Calculated properties

When SiBiSe₃ (space group R3̄) is calculated with r2SCAN+D3(BJ), the lattice constant a is 6.794 Å, the lattice constant c is 20.52 Å, the density is 5.758 g/cm³ and the mean distance to the nearest neighbour is 2.423 Å.

When BaCuP (space group P63/mmc) is calculated with PBEsol, the formation energy is -0.79 eV per atom.

When ZnN2F2 (space group C2/m) is calculated with rVV10, the formation energy is -1.41 eV per atom.

When HfZrTiSe₆ (space group P312) is calculated with r2SCAN+SOC, the calculated band gap is 0.15 eV.

We ran HSE06 on ordered Mg₀.₄Cd₀.₆S (space group R3̄m) and found that its volume is 19.2 Å³ per atom.

When Al6TeO12 (space group R-3) is calculated with PBEsol, the elastic Debye temperature is 795.2 K.

We ran PBEsol on SrCaPb₂TeSe₃ (space group Pm) and found that its volume is 29.6 Å³ per atom.

When AgCuF6 (space group P312) (+3.6% shear strain between [11-20] and [1-100]) is calculated with HISS, the largest spin moment on one atom is 1.328 μB, the energy relative to the unstrained cell is 1.636 meV/atom and the shear stress is 1.271 GPa.

When K₂CaTa₂O₇ (space group I4/mmm) is calculated with r2SCAN+D3(BJ), the formation energy is -3.01 eV per atom.

When CaPdAlSi₂ (space group I4̄m2) is calculated with PBEsol, the bulk modulus is 102 GPa.

When Au₄AgIn (space group C2/m) (under uniaxial strain of +1.6% in the [001] direction) is calculated with r2SCAN, the longest distance from Ag to its first shell of neighbours is 3.003 Å and the mean transverse strain is -0.745 %.

We ran optB88-vdW on VFeRhPt (space group Pmmm) (remark: doubtful) and found that its net magnetic moment is 0.43 μB per atom.

Measurements on AuSn (P63/mmc) find a volume of 22.35 Å³/atom (diffraction). When AuSn (space group Cmcm) is calculated with PBEsol, the volume is 21.5 Å³ per atom.

When BaAl2TiO6 (space group R-3) is calculated with DD-r2SCANH, the calculated smallest direct gap is 6.665 eV.

When In2Al2NSb3 (space group R3m) is calculated with r2SCAN (remark: without LO-TO splitting), the highest zone-center phonon frequency is 703 cm⁻¹.

We ran WC on AgInSnTe3Se (space group P1) and found that its volume is 32.0 Å³ per atom.

We ran PET-OMat-S (machine-learned potential) on Al₃PAsSb (space group C222) (uniaxial ε_[010] = -3%, ε⊥ = 0) and found that its energy relative to the unstrained cell is 6.798 meV/atom and its uniaxial stress, positive in tension is -2.939 GPa.

We ran r2SCAN on In₂AlGaB₂P₆ (space group P1) and found that its mean electron effective mass is 0.36 electron masses.

When CaIrGa3 (space group I4mm) is calculated with PET-OMat-S (machine-learned potential) (remark: without LO-TO splitting), the highest zone-center phonon frequency is 218 cm⁻¹.

We ran r2SCAN on NiAu2Si (space group I-4m2) and found that its volume is 14.6 Å³ per atom.

We ran PBEsol+DMFT on BaSrCuO₂Se (space group I4/mmm) and found that its largest lasting moment of a d shell in the paramagnet is 0.016 μB, its largest instantaneous moment of a d shell is 0.337 μB and its mass enhancement of the quasiparticles is 1.002.

When SnTeH2 (space group R-3m) is calculated with rev-vdW-DF2, the calculated band gap is 0.00 eV.

When Bi2InTeSe3Cl (space group Cm) is calculated with r2SCAN, the mean electron effective mass is 0.29 electron masses.

We ran HSE12 on SrOs₂O₆ (space group P3̄1m) and found that its lowest optical phonon at the zone centre (negative if imaginary) is -89.52 cm⁻¹.